Simulation summary

Ti3WC4 in C2/m | PBEsol | a-axis length 5.263 angstrom | cell parameter along the b axis 3.040 angstrom | lattice constant c 10.12 angstrom | density 7.822 g cm⁻³ | mean nearest-neighbour distance 2.147 angstrom | average nearest-neighbor distance around W (CN = 6) 2.156 angstrom
LaPtIn in P-62m | r2SCAN | a-axis length 7.727 angstrom | lattice constant c 4.177 angstrom | density 10.35 g cm⁻³ | mean nearest-neighbour distance 2.957 angstrom | average nearest-neighbor distance around In (CN = 12) 3.234 angstrom [measured: a = 7.699, c = 4.133 Å (hexagonal ZrNiAl-type, 300 K, powder XRD)]
Mg2Pt in Fm-3m, point defect Sn(Mg), site fraction 1/16 | PBE | a-axis length 6.296 angstrom | ⟨d⟩ from the doped site to its 4 NNs 2.705 angstrom | volume change per atom 0.866 %
rhombohedral Ni3S2 | PBE | a-axis length 5.723 angstrom | lattice constant c 7.135 angstrom | density 5.913 g cm⁻³ | mean nearest-neighbour distance 2.254 angstrom | shortest interatomic distance 2.254 angstrom [measured: a = 5.746, c = 7.134 Å (heazelwoodite, rhombohedral), density 5.82 g/cm³ (heazlewoodite, directly measured, natural mineral)]
4H-NbSe2 in P-6m2 | PBE+D3(BJ) | a-axis length 3.424 angstrom | lattice constant c 24.49 angstrom | density 6.701 g cm⁻³ | mean nearest-neighbour distance 2.592 angstrom | average interlayer distance d 6.123 angstrom [measured: a = 3.48, c = 25.45 Å (diffraction), density 6.28 g/cm³ (layered hexagonal)]
Pd in Fm-3m, Cu substituting for Pd, 1 in 27 | PBEsol | a-axis length 3.867 angstrom | ⟨d⟩ from the doped site to its 12 NNs 2.709 angstrom | volume change per atom -0.718 %
SnS2 in I41/amd | r2SCAN | a-axis length 7.380 angstrom | lattice constant c 10.43 angstrom
Zr2Hf2CN3 in R-3m | r2SCAN | a-axis length 3.240 angstrom | lattice constant c 31.75 angstrom
GdNa3Br6 in R3 | PBE | a-axis length 7.462 angstrom | lattice constant c 20.20 angstrom
MoW3S8 in Imm2, point defect Fe(Mo), site fraction 1/4 | PBE+D3(BJ) | a-axis length 3.161 angstrom | cell parameter along the b axis 24.19 angstrom | lattice constant c 5.446 angstrom | ⟨d⟩ from the doped site to its 6 NNs 2.292 angstrom | volume change per atom -0.305 %
W3Nb2C2N3 in P-6m2 | PBE | a-axis length 2.940 angstrom | lattice constant c 14.34 angstrom
MoWS4 in C2/m | PBE+D3(BJ) | a-axis length 24.80 angstrom | cell parameter along the b axis 3.151 angstrom | lattice constant c 5.459 angstrom | density 6.514 g cm⁻³ | mean nearest-neighbour distance 2.402 angstrom | conventional unit cell angle β 102.7 °
SnSSe in C2/m | PBE+D3(BJ) | a-axis length 13.46 angstrom | cell parameter along the b axis 3.753 angstrom | lattice constant c 6.481 angstrom | density 5.303 g cm⁻³ | mean nearest-neighbour distance 2.625 angstrom | conventional unit cell angle β 118.5 °
CdTe in P3m1, point defect Al(Cd), site fraction 1/18 | PBEsol | a-axis length 4.606 angstrom | lattice constant c 7.454 angstrom | ⟨d⟩ from the doped site to its 4 NNs 2.681 angstrom | volume change per atom 0.022 %
Zr2TiS3Se3 in P3m1, Sc substituting for Zr (site 2 of 2), 1 in 8 | PBE+D3(BJ) | a-axis length 3.610 angstrom | lattice constant c 17.30 angstrom | ⟨d⟩ from the doped site to its 6 NNs 2.603 angstrom | volume change per atom -1.115 %
HfSrSb4 in Aem2, point defect Sc(Hf), site fraction 1/4 | PBE | a-axis length 18.76 angstrom | cell parameter along the b axis 6.176 angstrom | lattice constant c 6.024 angstrom | ⟨d⟩ from the doped site to its 9 NNs 3.154 angstrom | volume change per atom 0.536 %
CrAgSeTe in R3m | LDA | a-axis length 3.766 angstrom | lattice constant c 20.95 angstrom | density 7.094 g cm⁻³ | mean nearest-neighbour distance 2.575 angstrom | shortest interatomic distance 2.542 angstrom
Sn4GeSeTe4 in Cm, point defect Li(Sn) (site 1 of 4), with 8.33% lithium | PBEsol | a-axis length 7.467 angstrom | cell parameter along the b axis 4.307 angstrom | lattice constant c 17.88 angstrom | ⟨d⟩ from the doped site to its 6 NNs 2.975 angstrom | volume change per atom -2.233 %
zinc-blende AlP in F-43m | PBE | a-axis length 5.512 angstrom [measured: a = 5.43 Å (zincblende (B3))]
FeB-type TiSi | PBE | a-axis length 6.534 angstrom | cell parameter along the b axis 3.647 angstrom | lattice constant c 5.006 angstrom | density 4.229 g cm⁻³ | mean nearest-neighbour distance 2.487 angstrom | shortest interatomic distance 2.406 angstrom [measured: a = 6.55, b = 3.64, c = 4.99 Å (published cell of synthetic TiSi, on the paper's own axes), density 4.34 g/cm³ (orthorhombic, printed as specific gravity)]
TiSnSe4 in P3m1 | rVV10 | a-axis length 3.769 angstrom | lattice constant c 12.29 angstrom
Mo4SeTe7 in P3m1, point defect As(Te) (site 3 of 7), site fraction 1/21 | r2SCAN+rVV10 | a-axis length 3.513 angstrom | lattice constant c 27.75 angstrom | ⟨d⟩ from the doped site to its 3 NNs 2.523 angstrom | volume change per atom -1.501 %
Sn5Ge2Si3 in R3m, point defect Tl(Sn) (site 2 of 5), with 6.67% thallium | PBEsol | a-axis length 4.215 angstrom | lattice constant c 53.44 angstrom | ⟨d⟩ from the doped site to its 4 NNs 2.715 angstrom | volume change per atom -0.079 %
Ta2Se in P4/nmm, point defect Nb(Ta) (8-fold site), site fraction 1/16 | r2SCAN+D3(BJ) | a-axis length 3.368 angstrom | lattice constant c 9.902 angstrom | ⟨d⟩ from the doped site to its 8 NNs 2.782 angstrom | volume change per atom -0.069 %